Simulation summary

[PBEsol0] RbSnAs in R3m: computed direct band gap = 1.369 eV
[DFT-PBEsol] YAsS2 in Cm: computed direct band gap = 1.052 eV
[DFT-HSE06] BeAl2Te3Se in P1, +1.5% uniaxial strain along [100]: computed direct band gap = 2.455 eV
[DFT-HSE06] stannite-type Cu2CdSiTe4, -3% uniaxial strain along [100]: computed direct band gap = 1.275 eV, energy difference ΔE with respect to the unstrained lattice = 3.223 meV atom⁻¹, stress along the uniaxial loading direction (positive for tension) = -1.180 GPa
[r2SCAN+SOC] WMo3S6Te2 in P3m1, +2.4% biaxial strain in the (0001) plane, other dimensions held: computed direct band gap = 0.894 eV
[M06] Ba2SrAs2 in P-3m1, -0.75% biaxial strain in the (0001) plane: computed direct band gap = 1.879 eV
[DFT (LDA)] Ba2ZrSnO6 in I4/m: computed direct band gap = 4.405 eV; vs experimental value: BaZr0.5Sn0.5O3 (alloy, Pm-3m): band gap 4.2 eV (UV-vis diffuse reflectance at room temperature)
[DFT-PBEsol] FrLiHgS2 in I-4m2, +1.5% shear strain between [110] and [001]: computed direct band gap = 1.122 eV